Simulation summary

monoclinic GaIn2K3O6 [C2/m] was studied in PBEsol, where its elastic Debye temperature equals 446.8 K.

Within r2SCAN, SrCuGe [P63/mmc] (+1.6% biaxial strain in the (11-20) plane, other dimensions held) is found to have a lowest optical phonon at the zone centre (negative if imaginary) of 64.25 cm⁻¹.

Within optB88-vdW, monoclinic Ge3MoSiTi [C2] (-1.5% biaxial strain in the (010) plane) (remark: doubtful) is found to have an energy relative to the unstrained cell of 5.974 meV/atom.

tetragonal Ag4Br5Na [I4/mmm] (+0.8% biaxial strain in the (001) plane) was studied in r2SCAN, where its volume equals 24.7 Å³/atom.

monoclinic AlGaLu2N4 [C2/m] was studied in PBEsol, where its lowest optical phonon at the zone centre (negative if imaginary) equals 106.0 cm⁻¹, its mean electronic relative permittivity equals 8.541 and its long-wavelength refractive index (mean over directions) equals 2.922.

Within PBEsol, tetragonal CaSrTe2 [P4/mmm] (remark: without LO-TO splitting) is found to have a highest zone-center phonon of 147 cm-1.

Within rSCAN, hexagonal lithium peroxide [P-62m] is found to have a computed smallest direct gap of 3.425 eV. In the lab, LiO (P63/mmc) shows an optical gap of 3.0 eV (powder, 295 K, UV/Vis diffuse reflectance).

Within revTPSS, TlGeSbCl6 [P312] is found to have a formation energy of -0.87 eV/atom.

RbLiHgSe2 [I-4m2] was studied in LDA, where its electron effective mass equals 0.10 m_e.

ZrTiN2 [Pmmn] was studied in PBEsol, where its bulk modulus equals 275 GPa.

rhombohedral K4SeTe [R-3m] was studied in PBEsol, where its volume equals 40.5 Å³/atom.

Within MS2, cubic Cu3Ti [Fm-3m] is found to have a density of states within about 0.2 eV of the Fermi level of 0.702 states/eV per atom and a mean Fermi velocity of 3.543 10⁵ m/s.

Within RPA@r2SCAN, tetragonal MoRu2W [P4/mmm] (remark: doubtful: it includes the strain energy of another functional's geometry) is found to have a formation energy of 0.09 eV/atom.

Within r2SCAN, monoclinic CdI4Ta [C2/m] is found to have a density of states within about 0.2 eV of the Fermi level of 0.626 states/eV per atom.

tetragonal Cl6IrNaRb2 [I4/m] was studied in r2SCAN (remark: without LO-TO splitting), where its highest zone-center phonon equals 338 cm-1.

Within PBEsol, tetragonal TiZnZr [P4/mmm] is found to have a volume of 17.7 Å³/atom.

monoclinic tetraphosphorus pentasulfide [P21] was studied in r2SCAN+D3(BJ)-ATM, where its volume equals 24.1 Å³/atom. In experiments on P4S5 (P21/m), the volume is 23.20 Å³/atom (diffraction).

stannite CZTSe (+2% biaxial strain in the (110) plane, other dimensions held) was studied in PET-OMAD-S (machine-learned potential), where its energy relative to the unstrained cell equals 7.843 meV/atom and its mean in-plane stress, positive in tension equals 2.648 GPa.

tetragonal BaF5Sc [P4/mmm] was studied in HLE16 (remark: doubtful), where its electron effective mass equals 4.97 m_e.

VTaNbC3 [C2] was studied in PBEsol, where its density of states within about 0.4 eV of the Fermi level equals 0.459 states/eV per atom.

rhombohedral Hf2O6PbSn [R3m] was studied in SevenNet-0 (machine-learned potential), where its transverse speed of sound in a polycrystal equals 2.385 km/s and its elastic Debye temperature equals 324.6 K.

trigonal CN5Nb4Ti2 [P3m1] was studied in PET-OMat-S (machine-learned potential), where its volume equals 10.8 Å³/atom.

Within HSE06, monoclinic Ge2PbSi [C2/m] is found to have a lowest optical phonon at the zone centre (negative if imaginary) of 35.17 cm⁻¹.

Within RPA@r2SCAN, tetragonal Ir3Ru [I4/mmm] is found to have a formation energy of -0.03 eV/atom.

Within rSCAN, KClF2 [R-3m] is found to have a computed band gap of 3.67 eV.

rhombohedral AgSe2Tl [R-3m] (+1.2% biaxial strain in the (11-20) plane) was studied in r2SCAN, where its density of states within about 0.2 eV of the Fermi level equals 0.608 states/eV per atom, its mean Fermi velocity equals 4.782 10⁵ m/s, its energy relative to the unstrained cell equals 1.744 meV/atom and its mean in-plane stress, positive in tension equals 0.962 GPa.

KLiCu2Br4 [I222] (+1% uniaxial strain along [010]) was studied in rev-vdW-DF2, where its computed band gap equals 2.02 eV.

cubic Al4LaY [F-43m] was studied in HSE06, where its computed band gap equals 0.00 eV.

trigonal AlAsGeSe [P3m1] was studied in MACE-MPA-0+D3(BJ) (machine-learned potential), where its lowest optical phonon at the zone centre (negative if imaginary) equals 52.03 cm⁻¹.

tetragonal Al2Pd3 [I4/mmm] was studied in PET-OMat-S (machine-learned potential), where its formation energy equals -0.83 eV/atom.

trigonal AlO3Pb [P-31m] was studied in MACE-MPA-0 (machine-learned potential), where its bulk modulus equals 29 GPa.

bcc rhodium metal was studied in r2SCAN, where its density equals 11.96 g/cm³, its mean distance to the nearest neighbour equals 2.648 Å, its lattice constant a equals 3.058 Å and its shortest distance from Rh to another atom equals 2.648 Å. Experimentally, Rh (fcc, Fm-3m) has a density of 12.44 g/cm³ (293 K).